Computed values

| crystal | space group | case | method | remark | result | observed |
|---|---|---|---|---|---|---|
| chalcopyrite zinc germanium diarsenide | - | +0.8% uniaxial strain along [100] | r2SCAN | - | V/N 22.6 Å³/atom | unstrained ZnGeAs2 (I-42d): volume = 22.40 Å³/atom (diffraction) |
| trigonal barium strontium titanium oxide (BaSr2Ti3O9) | P-3m1, #164 | +2.4% biaxial strain in the (0001) plane, other dimensions held | r2SCAN | - | average electron effective mass 0.65 m₀ | - |
| Li4In2Al2Se3S5 | P1 | +1% biaxial strain in the (100) plane | PET-OMAD-S (machine-learned potential) | - | V/N 22.4 Å³/atom | - |
| tetragonal barium rhodium phosphide (BaRh2P2) | I4/mmm, #139 | - | r2SCAN | - | formation energy -1.10 eV atom⁻¹ | - |
| tetragonal beryllium manganese telluride (BeMn3Te4) | P-4m2, #115 | - | EV93 | - | calculated E_gap 1.22 eV | - |
| InGa3BP5 | R3m | - | HSE06 | - | V/N 19.6 Å³/atom | - |
| In2B2Al3As7 | R3m | -1% biaxial strain in the (0001) plane | PBEsol | - | 589 nm reflectivity 36.69 %; index of refraction at 589 nm 3.957; imaginary part of the refractive index at 589 nm 0.652; index of refraction at 193 nm 1.181; imaginary part of the refractive index at 193 nm 2.624 | - |
| cubic rubidium scandium ruthenium oxide (Rb2ScRuO6) | Fm-3m, #225 | - | PBEsol | - | softest optical mode frequency at q = 0 (negative if unstable) 131.4 cm-1 | - |
| SnMn2F6 | P-31m | - | PBEsol+U | - | maximum local spin moment 4.674 Bohr magnetons | - |
| rhombohedral intermetallic MgZnIn2 | R-3m, #166 | on the lattice of AgZnIn2 | PBEsol | doubtful: the k-mesh, or the interpolation on it, may be too coarse | average DOS within approximately ±0.2 eV of the Fermi level 0.306 states/eV per atom | - |
| monoclinic intermetallic ZrTi2V6 | C2/m, #12 | - | PBEsol | - | V/N 14.6 Å³/atom | - |
| fergusonite cerium orthoniobate | - | - | r2SCAN | - | total magnetic moment per atom 0.17 μ_B/atom | - |